Computed values

Crystal; Symmetry; System; Method; Remark; Result; observed
zinc-blende MgSe; -; -; r²SCAN+rVV10; -; bulk elastic modulus 51 GPa; MgSe (Fm-3m): bulk modulus 62.8 GPa (powder, energy-dispersive X-ray diffraction under pressure)
Ca₁₂Be₁₇O₂₉; #216; (111) slab; r²SCAN; -; surface energy 0.89 J m⁻²; -
Ag2InAlSe4; I-4; -; HSE06+D3; -; cell volume per atom 25.2 A^3/atom; -
Cu₃Si; #194; Hᵢ center; r²SCAN; -; "E_b of one added H atom -0.79 eV; relaxation volume Ω_rel of an interstitial hydrogen atom 3.1 Å3; total magnetic moment of the cell with one extra H atom relative to the pristine cell 0.00 μB"; -
AgTaS3; Cmcm; -; r²SCAN; -; net magnetization 0.00 μB per atom; -
NiRhAl2; P4/mmm; (102) surface, no spin; r²SCAN; -; surface energy 1.83 J m⁻²; -
Rb₂Sn₂O₃; #166; -; r²SCAN+rVV10; -; cell volume per atom 22.6 A^3/atom; volume 23.07 Å³/atom (diffraction)
Au₈Sc₇TiS₁₆; #166; -; r²SCANh; -; heat of formation -1.39 eV/atom; -
LiHoW₂O₈; #15; -; r²SCAN; 4f moments left out; net magnetization 0.00 μB per atom; -
Ga₂GeSe; #122; -; r²SCAN; -; "electron density-of-states effective mass 0.06 m₀; density of states effective mass of holes m_dh 2.12 m₀; minimum energy separation to the next conduction band for states near the CBM 0.91 eV; m*_e along the lightest axis 0.06 m₀; m*_e along the heaviest axis 0.06 m₀; energy of the lowest opposite-spin conduction state above the conduction band minimum 0.00 eV"; -
Hf₅MoSi₄; #83; -; r²SCAN; -; bulk elastic modulus 165 GPa; -
Cu₁₃Ga₂; #2; -; r²SCAN; -; net magnetization 0.00 μB per atom; -